First-principles data

an optimally tuned hybrid with spin-orbit coupling gives barium thorium selenide (Ba3ThSe7) (space group Imm2) (r2SCAN+rVV10 optimized structure) a theoretical bandgap of 2.29 eV.
HLE17 predicts that alpha-SnSe (space group Pnma) (on the r2SCAN+rVV10 structure) has a theoretical bandgap of 1.15 eV. Experimentally, it has a band gap of 0.8 eV (orthorhombic layered (GeS type), single crystal, 300 K, optical reflectance).
G₀W₀@r²SCAN, plus r²SCAN's shift by spin-orbit coupling predicts that Li2WO6Te (space group P21/c) (single point on the r2SCAN geometry) has a theoretical bandgap of 5.67 eV.
an optimally tuned hybrid with spin-orbit coupling gives rubidium gold chloride (RbAuCl4) (space group C2/c) (r2SCAN+rVV10 optimized structure) a theoretical bandgap of 4.65 eV. In experiments on RbAuCl4 (C2/c), the optical gap is 2.37 eV (layered ABX4 type, monoclinic, powder absorption spectroscopy).
HSE06 with spin-orbit coupling predicts that rock-salt SrTe (space group Fm-3m) (on the r2SCAN+rVV10 structure) has a theoretical bandgap of 2.14 eV. In experiments on it, the smallest direct gap is 3.6 eV (optical spectroscopy).
HSE gives Tm2ZnS4 (space group Pnma) (on the r2SCAN structure) (remark: 4f levels left out) a theoretical bandgap of 3.37 eV. Measurements on Tm2ZnS4 (Pnma) find a band gap of 3.6 eV (olivine type).
OFR2 predicts that aluminum arsenide (AlAs) has a theoretical bandgap of 1.58 eV. In experiments on it, the band gap is 2.17 eV (298 K).
HSE06+D3 gives akermanite MgCa2Si2O7 a theoretical bandgap of 6.40 eV. When it is measured, the optical gap is 7.0 eV (roughly, between 10 K and room temperature, from the excitation spectra of Eu²⁺).
G₀W₀@r²SCAN, plus r²SCAN's shift by spin-orbit coupling predicts that P2Se5 (space group P21/c) (r2SCAN+rVV10 optimized structure) has a theoretical bandgap of 2.33 eV.
LC-ωPBE gives CuHg(SeO3)2 (space group P21/c) (on the r2SCAN structure) a theoretical bandgap of 9.10 eV.
r²SCAN+rVV10 predicts that lithium nitride (LiN3) (space group C2/m) has a theoretical bandgap of 4.14 eV.
r²SCAN0 gives 8H hexagonal perovskite Ta3Ba4LiO12 a theoretical bandgap of 5.85 eV.
B3LYP predicts that LaOBr (space group P4/nmm) (remark: it relaxed far from the starting structure) has a theoretical bandgap of 6.07 eV. In the lab, it shows an optical gap of 5.35 eV (powder, diffuse reflectance edge).
MS2 gives titanium oxide (Ti4O7) (space group P-1) a theoretical bandgap of 0.53 eV. In the lab, Ti4O7 (phase not stated) shows an optical gap of 0.25 eV (low-temperature phase, absorption onset near 5 um, optical absorption onset).
B3LYP gives YNaTe4O10 (space group P42/nbc) (single point on the r2SCAN geometry) a theoretical bandgap of 4.92 eV.
B3LYP gives cadmium antimonide (CdSb) (space group Pbca) a theoretical bandgap of 0.73 eV. In the lab, it shows a band gap of 0.45 eV (300 K, quoted from Ermanis and Miller).